La2RhPdGe4 (110) surface (space group Amm2), 6.2 Å film by DFT (PBEsol) => calculated band gap Eg 0.00 eV
InNbO3 (space group R-3), sheet, 2 layers by GW (G0W0 from r2SCAN) => calculated band gap Eg 2.44 eV
LiFeAl2O6 (space group C2/m) by DFT (r2SCAN) (remark: not the ground state) => calculated band gap Eg 1.04 eV
Cu8P (100) surface (space group I4/mmm), 7.6 Å film by DFT (PBEsol) => calculated band gap Eg 0.00 eV
LiRaAgAs2 (space group I-4m2) by HISS => calculated band gap Eg 0.00 eV
gamma′-gallium monoselenide, 2D sheet, 1 layer by HSE12s => calculated band gap Eg 2.92 eV [expt.: GaSe (single tetralayer (Se-Ga-Ga-Se), P-6m2): optical gap = 3.3 eV (monolayer, cathodoluminescence)]
VAgAl2 (space group P4/mmm) by hybrid DFT (HSE06) => calculated band gap Eg 0.00 eV
PtSn4 (101) surface (space group P4/nbm), 8.5 Å film by BEEF-vdW => calculated band gap Eg 0.00 eV [expt.: bulk PtSn4 (orthorhombic PtSn4 type, Ccce): band gap = 0 eV (metallic, no gap)]
Cs2ThI2Br4 (space group I4/mmm) by hybrid DFT (HSE06) => calculated band gap Eg 4.72 eV
Mg3Y3CuZn2 (space group P-62m) by HISS => calculated band gap Eg 0.00 eV
FeGaAl (space group I4mm) by HSE12 => calculated band gap Eg 1.37 eV
Mg5VO6 (010) surface (space group C2/m), 13.4 Å film by hybrid DFT (HSE06) => calculated band gap Eg 0.00 eV
Sc2FePt (110) surface (space group P4/mmm), 4.5 Å film by mBEEF => calculated band gap Eg 0.00 eV
MgMnTe2 (space group P-4m2) by evGW0@r2SCAN (remark: not the ground state) => calculated band gap Eg 2.94 eV
Ca3In3Sn2 (110) surface (space group Cmcm), 8.7 Å film by HISS => calculated band gap Eg 0.00 eV
Rh2BiPS2 (space group P21) by DFT (PBEsol) => calculated band gap Eg 0.51 eV
Ta2Ru3Al (110) surface (space group P4/mmm), 8.8 Å film by optB88-vdW => calculated band gap Eg 0.00 eV
LiAuHg4In2S8 (space group Pm) by hybrid DFT (HSE06) => calculated band gap Eg 1.67 eV
BaLa2Zn3 (110) surface (space group P4/mmm), 5.3 Å film by hybrid DFT (HSE06) => calculated band gap Eg 0.00 eV
Ta2CoSi2 (space group C2/m) by hybrid DFT (HSE06) => calculated band gap Eg 0.00 eV
MgNiSn2 (space group Cmmm), (100) surface, 6.9 Å film by GAM => calculated band gap Eg 0.00 eV
cubic Ca3PCl3 by hybrid DFT (HSE06) => calculated band gap Eg 2.82 eV
InAl2As3 (100) surface (space group Pmn21), 4.1 Å film by r2SCAN+D3(BJ)-ATM => calculated band gap Eg 2.14 eV
Ge3Se2Te (010) surface (space group P21/m), 10.1 Å film by hybrid DFT (HSE06) => calculated band gap Eg 0.69 eV
YNbAsO (100) surface (space group P4/nmm), 3.9 Å film by HISS => calculated band gap Eg 0.00 eV
SrRh2Zn, thin (11-20)-oriented layer, about 11 Å thick (on the ordered crystal's own axes), with Ru for the outermost Rh by DFT (PBEsol) => calculated band gap Eg 0.00 eV
thallium nickelate (100) surface (space group Pnma), 8.0 Å film by PBEsol+DMFT => calculated band gap Eg 0.00 eV
MnP-type zirconium monotelluride (space group Pnma) by hybrid DFT (HSE06) => calculated band gap Eg 0.00 eV
Ca2RhIn3 (10-10) surface (space group P63/mmc), 10.2 Å film by hybrid DFT (HSE06) => calculated band gap Eg 0.00 eV
HfPdAu2 (001) surface (space group Pmmn), 15.0 Å film by HISS => calculated band gap Eg 0.00 eV
ScPoBr (space group Pmmn), 2D sheet, 1 layer by HSE06+D3 => calculated band gap Eg 0.94 eV
FrRbCu2Te2 (010) surface (space group Cm), 6.5 Å film by DFT (r2SCAN) => calculated band gap Eg 1.79 eV